Simulation summary

HSE06+D3 gives Zn$_2$In$_2$S$_5$ (#160) (-2.25% biaxial strain in the (11-20) plane) a volume per atom of 21.3 Å^3/atom. In experiments on unstrained Zn2In2S5 (R3m), the volume is 22.00 Å³/atom (diffraction).